{"compound": "Au3Li", "space_group": "I4/mmm", "system": "biaxial ε_∥ = +1.5%, (001) plane", "method": "PBE", "DOS within ~0.2 eV of E_F [states/eV per atom]": 0.262, "⟨v_F⟩ [10⁵ m/s]": 10.23, "ΔE vs. the undeformed cell [meV/atom]": 2.643, "average in-plane normal stress (+ tensile, − compressive) [GPa]": 1.542}
{"compound": "La2NbO8Ta", "space_group": "C2", "method": "MACE-MPA-0 (machine-learned potential)", "remark": "without LO-TO splitting", "highest-frequency Γ mode without LO–TO splitting [cm-1]": 764}
{"compound": "Al2As3In2P", "space_group": "Pmm2", "method": "PBE", "energy per atom referenced to the Fmm2 atomic arrangement [meV/atom]": 0.206}
{"compound": "AsFeLi", "space_group": "P4/nmm", "method": "rev-vdW-DF2", "calculated band-gap energy [eV]": 0.00}
{"compound": "wurtzite ClLi", "method": "PBEsol", "a [Å]": 3.882, "c [Å]": 6.167, "crystal density [g/cc]": 1.749, "mean NN distance [Å]": 2.355, "distance from lithium to the closest atom in its first coordination shell [Å]": 2.355, "maximum first-shell Li–neighbour separation r_max [Å]": 2.361, "measured": "ClLi (P63mc): a = 3.852, c = 6.118 Å (film, 223 K, powder X-ray diffraction); ClLi (rock salt, Fm-3m): density 2.068 g/cm³ (295 K, X-ray density)"}
{"compound": "TiSiC2", "space_group": "P63mc", "method": "PET-OMat-S+D3(BJ) (machine-learned potential)", "lowest Γ-point phonon frequency excluding acoustic modes (imaginary reported as negative) [cm-1]": 83.04}
{"compound": "CdMgSe4Zn2", "space_group": "P-42m", "system": "biaxial ε_∥ = +2.4%, (110) plane", "method": "SCAN", "electron effective mass [m_e]": 0.13}
{"compound": "ZnIn2Te4", "space_group": "I-4", "method": "r²SCAN", "average volume per atom [Å³/atom]": 34.3}
{"compound": "Al2In2N3Sb", "space_group": "P3m1", "system": "P = 0.5 GPa", "method": "LDA", "DOS within ~0.2 eV of E_F [states/eV per atom]": 0.151}
{"compound": "AlTiW", "space_group": "P-6m2", "system": "P = 2.5 GPa", "method": "PET-OMat-S (machine-learned potential)", "average volume per atom [Å³/atom]": 15.8}
{"compound": "N2VZr", "space_group": "Pmm2", "method": "PET-OMat-S (machine-learned potential)", "average volume per atom [Å³/atom]": 10.5}
{"compound": "cubic O3PbTi", "system": "initialized in Pm-3m symmetry", "method": "GW (G0W0@PBE)", "calculated direct band gap [eV]": 2.842}
{"compound": "CoFeNiPd", "space_group": "Pmmm", "method": "PBE", "remark": "doubtful", "⟨v_F⟩ [10⁵ m/s]": 3.693}
{"compound": "NiPdSi4Ti2", "space_group": "Pm", "method": "PET-OMat-S (machine-learned potential)", "average volume per atom [Å³/atom]": 14.7}
{"compound": "γ-FeNaO2", "system": "starting from the P41212 structure", "method": "PBEsol", "remark": "not the ground state", "E_f [eV per atom]": -1.38, "measured": "FeNaO2 (phase not stated): formation enthalpy -1.7237 eV/atom (298 K)"}
{"compound": "Lu2O3", "space_group": "R-3c", "system": "with the lattice vectors of In2O3", "method": "PBE", "mean NN distance [Å]": 2.164, "mean distance between the lutetium site and the 6 closest atoms [Å]": 2.223}